formula & space group & system & functional & result & measured \\
\hline
GaAl$_{5}$P$_{3}$As$_{3}$ & No. 156 & - & DFT (PBEsol) & lowest optical phonon at the zone centre (negative if imaginary) 48.08 cm⁻¹; mean electronic relative permittivity 9.349; long-wavelength refractive index (mean over directions) 3.058 & - \\
SnSiO$_{4}$ & No. 173 & - & DFT (PBE) & lowest optical phonon at the zone centre (negative if imaginary) -64.61 cm⁻¹ & - \\
Ru$_{2}$Cu & No. 225 & - & MS2 & volume 14.5 Å³/atom & - \\
Tl2MgZnH6 & Fm-3m & - & DFT (PBEsol) & density 7.057 g/cm³; mean distance to the nearest neighbour 2.051 Å; lattice constant a 7.802 Å; mean distance from the Tl site to its 12 nearest neighbours 2.760 Å & - \\
ScIn2GaN4 & Cmmm & - & DFT-LDA & theoretical band gap 0.47 eV & - \\
orthorhombic iron tetraboride & - & biaxial ε$_{∥}$ = -2.4%, (100) plane & DFT (PBEsol) & lattice constant a 4.568 Å; lattice constant b 5.139 Å; lattice constant c 2.918 Å; density 4.803 g/cm³; mean distance to the nearest neighbour 1.740 Å; shortest distance from Fe to its first shell of neighbours 1.977 Å & FeB4 (orthorhombic Pnnm): a = 4.579, b = 5.298, c = 2.999 Å (single crystal X-ray diffraction, on the paper's own axes) \\
Cd$_{2}$SSe & No. 8 & shear strain of +3% between the [100] and [010] directions & r2SCAN meta-GGA & mean electron effective mass 0.12 m_e & - \\
Li2HOI & Pnma & - & PBE+D3(BJ) & formation energy -1.56 eV/atom & - \\
trigonal trimagnesium diarsenide & - & (10$\bar{1}$0) in-plane biaxial strain of +2%, no out-of-plane cell relaxation & DFT (PBE) & hole mass (harmonic mean over directions) 0.156 m_e & - \\
InBN$_{2}$ & No. 187 & - & rev-vdW-DF2 & volume 12.0 Å³/atom & - \\
γ-gallium monoselenide & - & biaxial ε$_{∥}$ = +1.6%, (0001) plane & vdW-DF & volume 28.9 Å³/atom & unstrained GaSe (P63/mmc): volume = 24.13 Å³/atom (diffraction) \\
Zn$_{4}$S$_{3}$Se & No. 6 & - & GLLB-SC & theoretical smallest direct gap 3.196 eV & - \\
wurtzite AlN & P63mc & - & vdW-DF-cx & theoretical band gap 4.16 eV & band gap = 5.9 eV (hexagonal, 293 K) \\
delta-WN & P-6m2 & - & DFT (PBEsol) & density of states within about 0.2 eV of the Fermi level 0.491 states/eV per atom; mean Fermi velocity 7.323 10⁵ m/s; energy relative to the wurtzite structure -61.01 meV/atom & - \\
h-boron nitride & - & biaxial ε$_{∥}$ = -0.75%, (0001) plane & DFT-LDA & theoretical band gap 3.45 eV & unstrained BN (hexagonal (α-BN), P63/mmc): band gap = 6.0 eV (approximate) \\
Ba$_{3}$Ti$_{2}$O$_{7}$ & No. 42 & biaxial ε$_{∥}$ = -1%, (001) plane & r²SCAN+rVV10 & mean electron effective mass 0.87 m_e & - \\